In experiments on Pd (Fm-3m), the volume is 14.71 Å³/atom (diffraction). When face-centered cubic Pd is calculated with DFT (PBEsol), the volume is 14.5 Å³ per atom.
We ran HSE06@PBE on Ge1 N2 O1 Si1 [#8] (-1.5% (001) biaxial strain) and found that its computed band gap is 5.55 eV.
When Al4 Co3 [#12] is calculated with DFT (PBE), the density of states within about 0.2 eV of the Fermi level is 0.953 states/eV per atom.
In experiments on CsCl (Pm-3m), the highest zone-centre phonon is 101 cm⁻¹ (film, far-infrared transmission). When α-CsCl [#221] ((001)-plane biaxial strain: +1.5%, cell clamped out of plane) is calculated with DFT (PBEsol) (remark: without LO-TO splitting), the highest zone-center phonon is 84 cm⁻¹.
When Al1 Co1 Cu1 Ti1 [#99] is calculated with DFT (PBEsol), the volume is 12.6 Å³ per atom.
As measured, Al0.5Ga1.5O3 (alloy, monoclinic beta, C2/m) has a band gap of 5.15 eV (film, XPS energy loss onset). When Al1 Ga3 O6 [#8] (-1% [001] uniaxial strain) is calculated with HSE06@PBE, the computed smallest direct gap is 4.528 eV.
When La1 Sc1 Te3 [#156] (at the lattice parameters of LaAlTe3) is calculated with MACE-MPA-0+D3(BJ) (machine-learned potential), the elastic constant C44 is 5.11 GPa and the Poisson's ratio (Hill average) is 0.422.
We ran DFT (PBE) on Al1 Mo6 Pt1 [#200] (+2% [001] uniaxial strain) (remark: doubtful) and found that its density of states within about 0.2 eV of the Fermi level is 0.618 states/eV per atom.
We ran DFT (PBEsol) on La11Ni4In9 [Cmmm] (+1.12% shear strain between [001] and [010]) and found that its mean distance to the nearest neighbour is 2.983 Å, its shortest distance from In to its first shell of neighbours is 2.937 Å and its longest distance from In to its first shell of neighbours is 3.781 Å.
We ran SCAN on Ca3ZnO4 [Pm-3m] and found that its volume is 12.8 Å³ per atom.
When Ge5 Si1 Sn2 [#121] (-2% (001) biaxial strain) is calculated with DFT (PBEsol), the lattice constant a is 5.734 Å, the lattice constant c is 11.98 Å, the density is 5.302 g/cm³, the mean distance to the nearest neighbour is 2.471 Å, the shortest distance from Si to its first shell of neighbours is 2.419 Å and the longest distance from Si to its first shell of neighbours is 2.420 Å.
We ran MACE-MPA-0 (machine-learned potential) on Ga3 In1 N4 [#8] and found that its bulk modulus is 141 GPa.
When Ag3 Ta1 [#221] (+3% [111] uniaxial strain) is calculated with EAM (force field), the volume is 17.4 Å³ per atom.
When Mo1 O9 Re2 [#123] (-2% [110] uniaxial strain) is calculated with DFT (PBE), the mean transverse strain is 0.687 %.
We ran MACE-MPA-0 (machine-learned potential) on α-quartz GeO2 and found that its energy relative to the Pbcn structure is -40.85 meV/atom.
We ran r2SCAN meta-GGA on Bi1 Hf2 Li1 O6 [#123] and found that its formation energy is -2.69 eV per atom.
In the lab, unstrained Li2La2Ti3O10 (I4/mmm) shows a band gap of 3.64 eV (powder). When Li2La2Ti3O10 [I4/mmm] (-1% biaxial strain in the (110) plane) is calculated with DFT (PBEsol), the computed band gap is 2.05 eV.
We ran DFT (PBEsol) on Fe1 Mn1 O6 Ti2 [#146] (external pressure of 4.5 GPa) and found that its lattice constant a is 4.996 Å, its lattice constant c is 13.72 Å, its density is 5.081 g/cm³, its mean distance to the nearest neighbour is 1.913 Å, its shortest distance from Fe to its first shell of neighbours is 2.002 Å and its longest distance from Fe to its first shell of neighbours is 2.111 Å.
We ran DFT (PBEsol) on Co1 Mn1 Sb1 [#119] (remark: not the ground state) and found that its volume is 15.9 Å³ per atom.
In the lab, PbFCl (P4/nmm) shows a volume of 20.31 Å³/atom (diffraction). When matlockite PbFCl is calculated with DFT-LDA, the volume is 18.9 Å³ per atom.
When Ga3 In2 N5 [#5] (-2% [010] uniaxial strain) is calculated with DFT (PBEsol), the longest distance from Ga to its first shell of neighbours is 1.968 Å.
We ran r2SCAN meta-GGA on O5 V1 W1 [#31] (ferromagnetic order) and found that its largest spin moment on one atom is 0.889 μB.
When Ga3 Hf1 Ni12 [#123] (+2% (001) biaxial strain) is calculated with PET-OMat-S (machine-learned potential), the energy relative to the unstrained cell is 5.275 meV/atom and the mean in-plane stress, positive in tension is 3.378 GPa.
We ran Stillinger-Weber (force field) on Cd7 S5 Se2 [#160] and found that its volume is 25.6 Å³ per atom.